formula, symmetry, functional, ε(0), experiment
MgCd5S6, "C222, orthorhombic", r2SCAN meta-GGA, 8.5, -
perovskite BiInO3, "Pna21, orthorhombic", r2SCAN meta-GGA, 44.2, "BiInO3 (Pnma): static permittivity = 45 (film, impedance analyser)"